Calculated properties

| formula | symmetry | measured | theory | result |
|---|---|---|---|---|
| CsLiS4Y2 | Cmcm | - | r2SCAN+rVV10 shifted to the HSE06 gap | zero-frequency electronic refractive index 2.23; optical permittivity ε_opt 4.99; real part of the complex refractive index at 589 nm 2.34; long-wavelength birefringence 0.039; birefringence at 589 nm 0.052; Abbe number 15 |
| AcO8P2Sc | P-3m1 | - | r2SCAN shifted to the HSE06 gap | zero-frequency electronic refractive index 1.70; optical permittivity ε_opt 2.88; real part of the complex refractive index at 589 nm 1.71; long-wavelength birefringence 0.033; birefringence at 589 nm 0.033; Abbe number 61 |
| Tl3LaSm2S6 | C2/m | - | r2SCAN+rVV10 shifted to the HSE06 gap | zero-frequency electronic refractive index 2.56; optical permittivity ε_opt 6.53; real part of the complex refractive index at 589 nm 2.73; long-wavelength birefringence 0.031; birefringence at 589 nm 0.041; direct absorption onset at α = 1 μm⁻¹ 3.18 eV |
| cesium nickel chloride | P63/mmc | refractive index = 1.812 (at 589 nm, along c, grain immersion in white light) | r2SCAN+U+rVV10 shifted to the HSE06 gap | zero-frequency electronic refractive index 1.78; optical permittivity ε_opt 3.16; real part of the complex refractive index at 589 nm 1.81; long-wavelength birefringence 0.029; birefringence at 589 nm 0.032; Abbe number 38 |
| O5PdSe2 | C2/c | - | r2SCAN+rVV10 shifted to the HSE06 gap | zero-frequency electronic refractive index 2.06; optical permittivity ε_opt 4.25; real part of the complex refractive index at 589 nm 2.12; long-wavelength birefringence 0.038; birefringence at 589 nm 0.046; Abbe number 22 |
| Na2CuPd2O6 | C2/m | - | r2SCAN shifted to the HSE06 gap | zero-frequency electronic refractive index 2.35; optical permittivity ε_opt 5.51; real part of the complex refractive index at 589 nm 2.50; long-wavelength birefringence 0.419; birefringence at 589 nm 0.534; direct absorption onset at α = 1 μm⁻¹ 2.69 eV |
| Cl6EuK2Na | R-3m | - | r2SCAN+rVV10 shifted to the HSE06 gap | zero-frequency electronic refractive index 1.61; optical permittivity ε_opt 2.59; real part of the complex refractive index at 589 nm 1.65; long-wavelength birefringence 0.003; birefringence at 589 nm 0.011; direct absorption onset at α = 1 μm⁻¹ 2.69 eV |
| NASICON sodium titanium phosphate | - | - | r2SCAN shifted to the HSE06 gap | zero-frequency electronic refractive index 1.81; optical permittivity ε_opt 3.26; real part of the complex refractive index at 589 nm 1.85; long-wavelength birefringence 0.006; birefringence at 589 nm 0.005; Abbe number 23 |
| Mg2NpO8Pa | Cmmm | - | r2SCAN shifted to the HSE06 gap | zero-frequency electronic refractive index 2.12; optical permittivity ε_opt 4.48; real part of the complex refractive index at 589 nm 2.21; long-wavelength birefringence 0.262; birefringence at 589 nm 0.313; direct absorption onset at α = 1 μm⁻¹ 2.40 eV |
| CsCuTe2Zn | Cmme | - | r2SCAN+rVV10 shifted to the HSE06 gap | zero-frequency electronic refractive index 2.41; optical permittivity ε_opt 5.83; real part of the complex refractive index at 589 nm 2.60; long-wavelength birefringence 0.133; birefringence at 589 nm 0.203; direct absorption onset at α = 1 μm⁻¹ 2.73 eV |
| Al3F12K2Rb | R-3m | - | r2SCAN shifted to the HSE06 gap | zero-frequency electronic refractive index 1.37; optical permittivity ε_opt 1.89; real part of the complex refractive index at 589 nm 1.38; long-wavelength birefringence 0.002; birefringence at 589 nm 0.002; Abbe number 130 |
| AgBiNpS4 | Imma | - | r2SCAN+rVV10 shifted to the HSE06 gap | zero-frequency electronic refractive index 2.73; optical permittivity ε_opt 7.44; real part of the complex refractive index at 589 nm 3.06; long-wavelength birefringence 0.060; birefringence at 589 nm 0.134; direct absorption onset at α = 1 μm⁻¹ 2.14 eV |
| AlFeH6Li | P63 | - | r2SCAN shifted to the HSE06 gap | zero-frequency electronic refractive index 1.97; optical permittivity ε_opt 3.90; real part of the complex refractive index at 589 nm 2.02; long-wavelength birefringence 0.183; birefringence at 589 nm 0.207; Abbe number 27 |
| ILaP | C2/m | - | r2SCAN+rVV10 shifted to the HSE06 gap | zero-frequency electronic refractive index 2.54; optical permittivity ε_opt 6.45; real part of the complex refractive index at 589 nm 2.87; long-wavelength birefringence 0.136; birefringence at 589 nm 0.253; direct absorption onset at α = 1 μm⁻¹ 1.94 eV |
| GdI6K2Tl | C2 | - | r2SCAN+rVV10 shifted to the HSE06 gap | zero-frequency electronic refractive index 1.86; optical permittivity ε_opt 3.46; real part of the complex refractive index at 589 nm 1.91; long-wavelength birefringence 0.022; birefringence at 589 nm 0.026; Abbe number 24 |
| Ba3KO6Ru | R-3c | - | r2SCAN shifted to the HSE06 gap | zero-frequency electronic refractive index 2.11; optical permittivity ε_opt 4.45; real part of the complex refractive index at 589 nm 2.22; long-wavelength birefringence 0.038; birefringence at 589 nm 0.053; Abbe number 10 |